Simulation summary

1. YLa2Al (No. 99): PBEsol calculated bandgap 0.00 eV
2. Ga2MgSe4 (No. 111): HSE06 formation energy per atom -0.91 eV per atom
3. Au2AsPO8 (C2): WC (remark: doubtful: it relaxed to a cell whose proportions differ from the given one's by over 8%) calculated bandgap 1.81 eV
4. Zn2MgS3 (No. 156): AM05 calculated bandgap 2.38 eV
5. NiMoTi2 (No. 123): LDA (remark: doubtful) ⟨v_F⟩ 2.791 10⁵ m/s
6. 3C-AlN, ε_[001] = +3%, uniaxial: evGW@r2SCAN calculated smallest direct gap 6.592 eV [observed: AlN (F-43m): smallest direct gap 5.93 eV (film, spectroscopic ellipsometry)]
7. LiInSb (P-3m1): PBEsol bulk modulus K 35 GPa
8. SnCdPAs (No. 24), +2% isotropic strain within the (100) plane: HISS calculated smallest direct gap 0.961 eV, E_strain 5.810 meV/atom, average in-plane stress (σ_xx + σ_yy)/2 (tensile > 0) 1.727 GPa
9. ordered Nb0.5Ta0.5Mo2 (No. 65): HSE06 (remark: without LO-TO splitting) highest phonon wavenumber at q = 0 (without LO–TO splitting) 290 cm⁻¹
10. InFeCl6 (P-1): r2SCANh largest local magnetic moment (spin contribution) 4.061 μ_B
11. NiYSi (No. 129): HSE06 density of states within about 0.2 eV of the Fermi energy 0.551 states/eV per atom, Hill shear modulus 56.79 GPa, VRH Young's modulus 143.8 GPa, C11 192.8 GPa, C12 57.57 GPa, C13 68.94 GPa
12. Pd3La4O8 (No. 139), +0.8% isotropic strain within the (001) plane: r2SCAN atomic volume 14.8 Å3/atom
13. wurtzite GaP (No. 186): PET-MAD-S 1.6 (machine-learned potential) atomic volume 20.2 Å3/atom [observed: GaP (F-43m): volume 20.24 Å³/atom (diffraction)]
14. ZrTi4C4 (No. 87): HSE06 (remark: without LO-TO splitting) highest phonon wavenumber at q = 0 (without LO–TO splitting) 664 cm⁻¹
15. Zn3Be2Se5 (No. 160): LDA formation energy per atom -0.69 eV per atom
16. ZnAu5Sr (No. 119): mBEEF formation energy per atom -0.49 eV per atom